{"formula": "rhombohedral barium zirconium oxide (Ba4ZrO6)", "sg": "R-3c", "xc": "Boltzmann equation in the hybrid HSE06", "relative coherence contribution to the lattice thermal conductivity at room temperature (BTE, HSE06) [%]": 22.85, "lattice thermal conductivity anisotropy κ_max/κ_min at room temperature (HSE06)": 1.62, "phonon thermal conductivity κph at room temperature in the direction of poorest heat conduction, calculated with HSE06 [W m-1 K-1]": 1.49, "average frequency-normalised phonon broadening at room temperature at the HSE06 level [%]": 3.7, "average lattice thermal conductivity at room temperature from the Boltzmann transport equation (HSE06) [W m-1 K-1]": 1.80}
{"formula": "zircon-type TmVO4", "case": "temperature: 300", "xc": "Boltzmann equation in r2SCAN+U", "average lattice thermal conductivity at room temperature (r2SCAN+U) [W m-1 K-1]": 7.42, "lattice thermal conductivity along the least conductive direction at room temperature (BTE, r2SCAN+U) [W m-1 K-1]": 6.95, "ratio of maximum to minimum directional lattice thermal conductivity at room temperature from the Boltzmann transport equation with r2SCAN+U": 1.21, "r2SCAN+U BTE mode-averaged phonon linewidth normalized by frequency at room temperature [%]": 2.21, "relative contribution of phonon coherences to the lattice thermal conductivity at room temperature (BTE, r2SCAN+U) [%]": 4.94}
{"formula": "tetragonal AgInS2", "xc": "r2SCAN+rVV10", "lattice thermal conductivity along the most conductive direction at room temperature (BTE, r2SCAN) [W m-1 K-1]": 0.72}
{"formula": "tetragonal cadmium nickel oxide (CdNi2O4)", "sg": "I41/amd", "xc": "r2SCAN+U", "magnetic moment [μ_B/atom]": 0.3}
{"formula": "rhombohedral BiSbTe2S", "sg": "R3m", "xc": "r²SCAN", "bulk modulus K [GPa]": 21}
{"formula": "orthorhombic Zr4SiC2", "sg": "Cmcm", "xc": "r²SCAN", "lowest principal value of ρe-ph at room temperature from r2SCAN with any correction for spin-orbit interaction [uOhm cm]": 34.67}
{"formula": "tetragonal Sr3Ge2O7", "sg": "I4/mmm", "xc": "Boltzmann equation in r2SCAN+rVV10", "off-diagonal share of the lattice thermal conductivity at room temperature from r2SCAN Boltzmann transport [%]": 6.00, "highest-to-lowest directional ratio of lattice thermal conductivity κl at room temperature obtained by solving the BTE with r2SCAN force constants": 1.77, "lowest directional κL at room temperature (r2SCAN, phonon BTE) [W m-1 K-1]": 5.64, "average phonon broadening relative to mode frequency at room temperature from the BTE with the r2SCAN functional [%]": 2.30, "BTE-calculated mean phonon thermal conductivity κph at room temperature using the r²SCAN functional [W m-1 K-1]": 8.54}
{"formula": "monoclinic Cu2ZnGeTeSe3", "sg": "Cm", "xc": "r²SCAN", "ΔEf [eV atom⁻¹]": -0.4}
{"formula": "orthorhombic NbIBr3 (011) surface", "sg": "Immm", "xc": "r2SCAN+rVV10", "surface formation energy [J m-2]": 0.1}
{"formula": "orthorhombic GeS", "sg": "Cmcm", "xc": "r2SCAN+D4", "ΔEf [eV atom⁻¹]": -0.3, "observed": "GeS (Pnma): formation enthalpy -69 kJ/mol (298 K)"}
{"formula": "Al2Si2O7", "sg": "C2/c", "xc": "derived from AMSET without the carriers' screening of phonons (r2SCAN's bands fitted to HSE06's, with spin-orbit coupling), and from the phonons' Boltzmann equation (r2SCAN)", "peak p-type ZT at 600 K with the lattice thermal conductivity scaled from 300 K": 0.0095}
{"formula": "LiBO2", "sg": "I-42d", "xc": "rev-vdW-DF2", "calculated Eg [eV]": 7.3, "observed": "LiBO2 (P21/c): optical gap 7.56 eV (vacuum-UV transmission cutoff)"}
{"formula": "cubic scandium carbide (Sc4C3)", "sg": "I-43d", "case": "temperature: 900, carriers: holes, doping: 19", "xc": "strained cells' stresses (r2SCAN+rVV10)", "longitudinal modulus used as AMSET input [GPa]": 221}
{"formula": "monoclinic intermetallic TmMg3Au2", "sg": "P21/c", "case": "non-spin-polarized", "xc": "r²SCAN", "cell volume per atom [Å³ per atom]": 21}
{"formula": "Ti4N3", "sg": "R-3m", "xc": "r2SCAN+DMFT at 600 K with no U on the anions, paramagnetic, from the conductivity under 0.5 eV", "plasma energy from the DMFT conductivity integrated up to 0.5 eV [eV]": 4.05}
{"formula": "ScPd", "sg": "Fm-3m", "xc": "G0W0@r2SCAN", "hot-electron lifetime at 2 eV (G0W0) [fs]": 4.8, "G0W0 electron inelastic scattering length at 2 eV [nm]": 1.9, "G0W0 electron inelastic scattering length at 5 eV [nm]": 0.7, "τh at 2 eV (G₀W₀) [fs]": 5.6, "hole λ_inel (2 eV, G₀W₀) [nm]": 2.6}